Calculated properties

Within r2SCAN, Cd2Hg2ZnS5 in R3m (+0.75% biaxial strain in the (0001) plane) is found to have a lowest optical phonon at the zone centre (negative if imaginary) of 19.27 cm⁻¹. HfSnTiSe6 in Cm was studied in r2SCAN+D3(BJ), where its calculated band gap equals 0.38 eV. Ti6CN5 in #164 was studied in HSE06, where its formation energy equals -1.72 eV per atom. Cd2HgZnSe3S in #25 was studied in optB88-vdW (remark: doubtful: it includes the strain energy of another functional's geometry), where its energy of mixing from Cd2HgZnSe4 and Cd2HgZnS4 in the Pmm2 structure equals 2.592 meV/atom. CaAlAs in #139 was studied in PBEsol, where its volume equals 20.9 Å³ per atom. Within PBE0, Mg2AgGaS4 in #121 is found to have a volume of 22.1 Å³ per atom. InTlSe2 in #160 was studied in PBEsol, where its volume equals 25.8 Å³ per atom. As measured, InTlSe2 (I4/mcm) has a volume of 27.90 Å³/atom (diffraction). Within PBEsol, CrB2 in #166 is found to have a volume of 7.7 Å³ per atom. When CrB2 (P6/mmm) is measured, the volume is 7.82 Å³/atom (diffraction). InGa3P3As in #160 (-1.5% biaxial strain in the (0001) plane) was studied in CHGNet 0.3.0+D3(BJ) (machine-learned potential) (remark: without LO-TO splitting), where its highest zone-center phonon frequency equals 264 cm⁻¹. NiPt in #166 was studied in PBEsol+DMFT, where its largest lasting moment of a d shell in the paramagnet equals 0.518 μB, its largest instantaneous moment of a d shell equals 1.055 μB and its mass enhancement of the quasiparticles equals 2.367. CdHgZn2Te2Se2 in #8 was studied in HSE06, where its mean distance from Te to its 4 nearest neighbours equals 2.713 Å and its mean distance from Se to its 4 nearest neighbours equals 2.615 Å. Cs5RbCl2Br4 in #12 was studied in r2SCAN+D3(BJ), where its mean electron effective mass equals 0.39 electron masses. Within TPSS, InZn in #227 is found to have a formation energy of 0.18 eV per atom. Within r2SCAN, Heusler-type Mn3Si is found to have a volume of 10.8 Å³ per atom. As measured, it has a volume of 11.71 Å³/atom (diffraction). PtMn in #221 was studied in r2SCAN (remark: not the ground state), where its density equals 13.79 g/cm³, its mean distance to the nearest neighbour equals 2.694 Å, its lattice constant a equals 3.111 Å and its mean distance from the Pt site to its 8 nearest neighbours equals 2.694 Å. Y3LuO6 in P3m1 was studied in r2SCAN, where its volume equals 13.3 Å³ per atom. BiAs3S2Te4 in #160 was studied in r2SCAN+D3(BJ), where its mean electron effective mass equals 0.12 electron masses. IrPb in Cmcm was studied in HSE06, where its volume equals 20.7 Å³ per atom. Measurements on IrPb (P63/mmc) find a volume of 19.21 Å³/atom (diffraction). SnGe2SiO8 in Cmmm was studied in TM, where its mean electron effective mass equals 0.26 electron masses. AgInGa4S4Se4 in P-42m was studied in BLYP, where its volume equals 27.2 Å³ per atom. Within SevenNet-l3i5 (machine-learned potential), Mg2Zn2S3Te in #160 (+0.75% biaxial strain in the (0001) plane) (remark: without LO-TO splitting) is found to have a highest zone-center phonon frequency of 351 cm⁻¹. Within PBEsol0, CsZn2BO3Cl2 in #155 is found to have a calculated band gap of 6.32 eV. Within r2SCAN, KZrF5 in Immm (remark: without LO-TO splitting) is found to have a highest zone-center phonon frequency of 598 cm⁻¹. Within PBEsol, TiVMoCu in #216 is found to have a calculated band gap of 0.00 eV.